Computed values

Calculations on Sn substituting for Ga (next to 1 As and 3 Sb) in CuPt-ordered Ga2AsSb (R3m) (1 in 14) with PBE yield a lattice constant a of 4.282 angstrom, a c lattice constant of 20.85 angstrom, an average distance from the dopant site to its 4 nearest neighbors of 2.773 angstrom and a change in average atomic volume of 2.683 %.
Calculations on HfAgGe (I4/mmm) with PBEsol yield a lattice constant a of 3.851 angstrom and a c lattice constant of 14.27 angstrom.
Calculations on MnPtGa (P6$_3$/mmc) with PBEsol yield a lattice constant a of 4.295 angstrom and a c lattice constant of 5.334 angstrom. Measurements on it find a = 4.334, c = 5.583 Å (single crystal, 300 K, single-crystal X-ray diffraction).
With PBE, we obtain for palladium diselenide (Pa-3) a lattice constant a of 6.268 angstrom, a density ρ of 7.130 g/cm³, a mean NN distance of 2.500 angstrom and a separation of the closest pair of atoms of 2.436 angstrom. As measured, PdSe2 (distorted pyrite-type orthorhombic, Pbca) has a density of 6.77 g/cm³.
Calculations on rubidium tetrachloroplatinate (P4/mmm) with r²SCAN yield a lattice constant a of 7.182 angstrom and a c lattice constant of 4.396 angstrom.
Calculations on Ti$_4$AlCN$_2$ (P3m1) with PBEsol yield a lattice constant a of 2.996 angstrom and a c lattice constant of 23.23 angstrom.
With PBEsol, we obtain for $\mathrm{Ta_{W}}$ in WMoO$_6$ (P4cc) (on 1 of 4 sublattice sites) a lattice constant a of 5.329 angstrom, a c lattice constant of 7.921 angstrom, an average distance from the dopant site to its 5 nearest neighbors of 1.932 angstrom and a change in average atomic volume of 4.379 %.
With r²SCAN, we obtain for $\mathrm{Sb_{Se}}$ in Cd$_4$S$_2$TeSe (Pmm2) (on 1 of 4 sublattice sites) a lattice constant a of 4.365 angstrom, a b-axis length of 8.535 angstrom, a c lattice constant of 6.203 angstrom, an average distance from the dopant site to its 4 nearest neighbors of 2.772 angstrom and a change in average atomic volume of 1.194 %.
With r²SCAN, we obtain for CdZn5S3Se3 (P3m1) a lattice constant a of 3.949 angstrom and a c lattice constant of 19.58 angstrom.
Calculations on cotunnite-type CaH2 (Pnma) with PBEsol yield a lattice constant a of 5.806 angstrom, a b-axis length of 3.531 angstrom, a c lattice constant of 6.683 angstrom, a density ρ of 2.041 g/cm³, a mean NN distance of 2.268 angstrom and a separation of the closest pair of atoms of 2.214 angstrom. Experiment gives it a = 5.995, b = 3.598, c = 6.806 Å (293 K, diffraction, on the paper's own axes) and a density of 1.9 g/cm³ (distorted PbCl2 type).
Calculations on Ag substituting for Cu (site 2 of 2) in MgCuO2 (P21/m) (1 in 8) with r²SCAN yield a lattice constant a of 7.515 angstrom, a b-axis length of 2.872 angstrom, a c lattice constant of 7.505 angstrom, an average distance from the dopant site to its 4 nearest neighbors of 2.369 angstrom and a change in average atomic volume of 2.259 %.
Calculations on hafnium titanate (Pc) with PBEsol yield a lattice constant a of 4.933 angstrom, a b-axis length of 4.946 angstrom, a c lattice constant of 5.313 angstrom, a density ρ of 7.490 g/cm³, a mean NN distance of 1.908 angstrom and an angle between the a and c axes of the conventional cell of 96.69 deg. In the lab, HfTiO4 (Pbcn) shows a density of 7.21 g/cm³.
Calculations on cubic trivanadium silicide with r²SCAN yield a lattice constant a of 4.678 angstrom. Measurements on V3Si (Pm-3n) find a = 4.72 Å (A15, with 1.3% Fe, Mn).
Calculations on Mg$_4$HfZrO$_8$ (C2/m) with r²SCAN yield a lattice constant a of 10.70 angstrom, a b-axis length of 6.049 angstrom and a c lattice constant of 6.294 angstrom.
With PBEsol, we obtain for Zn substituting for In in ScInAlN3 (P3m1) (under -1.5% of biaxial strain in the (0001) plane, 1 in 4) a lattice constant a of 3.075 angstrom, a c lattice constant of 7.603 angstrom, an average distance from the dopant site to its 6 nearest neighbors of 2.260 angstrom and a change in average atomic volume of -0.793 %.
With PBE, we obtain for HfIrSi$_2$ (Pmn2$_1$) a lattice constant a of 4.038 angstrom, a b-axis length of 5.772 angstrom and a c lattice constant of 5.283 angstrom.
With PBEsol, we obtain for $\mathrm{F_{O}}$ (site 2 of 3) in MgZn$_5$O$_6$ (P31m) (on 1 of 18 sublattice sites) a lattice constant a of 5.634 angstrom, a c lattice constant of 5.242 angstrom, an average distance from the dopant site to its 4 nearest neighbors of 2.173 angstrom and a change in average atomic volume of 1.772 %.
Calculations on PtNi$_3$Al$_4$ (C2/m) with PBEsol yield a lattice constant a of 5.847 angstrom, a b-axis length of 11.61 angstrom and a c lattice constant of 2.921 angstrom.
Calculations on hexagonal lanthanum chloride (P6$_3$/m) with PBEsol yield a lattice constant a of 7.437 angstrom, a c lattice constant of 4.316 angstrom, a density ρ of 3.941 g/cm³, a mean NN distance of 2.917 angstrom and a mean bond length at the Cl site for 3-fold coordination of 2.923 angstrom. As measured, LaCl3 (P63/m) has a = 7.48, c = 4.36 Å (hexagonal) and a density of 3.84 g/cm³ (given as specific gravity).
With PBEsol, we obtain for CuScSe$_2$ (I-42d) a lattice constant a of 5.672 angstrom, a c lattice constant of 11.74 angstrom, a density ρ of 4.684 g/cm³, a mean NN distance of 2.451 angstrom and a separation of the closest pair of atoms of 2.414 angstrom. As measured, CuScSe2 (trigonal, P-3) has a density of 5.39 g/cm³ (X-ray).
Calculations on $\mathrm{Mo_{Re}}$ in TaRe (Cmmm) (on 1 of 16 sublattice sites) with PBE yield a lattice constant a of 3.199 angstrom, a b-axis length of 4.590 angstrom, a c lattice constant of 4.474 angstrom, an average distance from the dopant site to its 8 nearest neighbors of 2.777 angstrom and a change in average atomic volume of 0.159 %.
With r²SCAN, we obtain for $\mathrm{Cd_{In}}$ (next to 4 As) in In$_2$Ga$_3$As$_4$Sb (R3m) (Cd doping level: 16.7%) a lattice constant a of 4.190 angstrom, a c lattice constant of 51.53 angstrom, an average distance from the dopant site to its 4 nearest neighbors of 2.604 angstrom and a change in average atomic volume of -0.535 %.
With PBEsol, we obtain for antiperovskite Sr$_3$PbO (Pm-3m) a lattice constant a of 5.124 angstrom, a density ρ of 6.000 g/cm³, a mean NN distance of 2.774 angstrom and a mean bond length at the Sr site for 2-fold coordination of 2.562 angstrom. As measured, it has a = 5.15 Å (diffraction).
Calculations on $\mathrm{Ag_{Ni}}$ in Co$_3$NiSi$_8$ (Pm-3m) (on 1 of 4 sublattice sites) with r²SCAN yield a lattice constant a of 5.355 angstrom, an average distance from the dopant site to its 8 nearest neighbors of 2.504 angstrom and a change in average atomic volume of 1.845 %.
Calculations on $\mathrm{Pd_{Ru}}$ in Ru$_2$IrAg (Pmmm) (Pd doping level: 12.5%) with PBE yield a lattice constant a of 2.734 angstrom, a b-axis length of 3.881 angstrom, a c lattice constant of 5.654 angstrom, an average distance from the dopant site to its 12 nearest neighbors of 2.795 angstrom and a change in average atomic volume of 0.445 %.
With PBEsol, we obtain for CoNi2Cu (Pmm2) a lattice constant a of 2.451 angstrom, a b-axis length of 3.526 angstrom, a c lattice constant of 4.912 angstrom, a density ρ of 9.382 g/cm³, a mean NN distance of 2.426 angstrom and a separation of the closest pair of atoms of 2.410 angstrom.
Calculations on InAl$_3$N$_4$ (P3m1) with PBE yield a lattice constant a of 3.229 angstrom and a c lattice constant of 10.55 angstrom.
Calculations on HfNiGe2 (Pmn21) with PBEsol yield a lattice constant a of 3.877 angstrom, a b-axis length of 5.974 angstrom, a c lattice constant of 5.400 angstrom, a density ρ of 10.15 g/cm³, a mean NN distance of 2.465 angstrom and a separation of the closest pair of atoms of 2.390 angstrom.
Calculations on Mo$_4$S$_3$Te$_5$ (Pm) with rev-vdW-DF2 yield a lattice constant a of 5.828 angstrom, a b-axis length of 3.389 angstrom and a c lattice constant of 13.94 angstrom.
With r²SCAN, we obtain for $\mathrm{As_{Te}}$ in InGaTe$_2$ (R-3m) (As doping level: 7.14%) a lattice constant a of 4.278 angstrom, a c lattice constant of 20.65 angstrom, an average distance from the dopant site to its 6 nearest neighbors of 2.796 angstrom and a change in average atomic volume of -1.780 %.
Calculations on TaNbRu2 (P4/mmm) with PBE yield a lattice constant a of 3.061 angstrom, a c lattice constant of 6.866 angstrom, a density ρ of 12.29 g/cm³, a mean NN distance of 2.725 angstrom and a separation of the closest pair of atoms of 2.686 angstrom.
With r²SCAN, we obtain for ThCu2 (P6/mmm) a lattice constant a of 4.364 angstrom, a c lattice constant of 3.487 angstrom, a density ρ of 10.37 g/cm³, a mean NN distance of 2.701 angstrom and a separation of the closest pair of atoms of 2.519 angstrom. In experiments on it, a = 4.387, c = 3.472 Å (diffraction).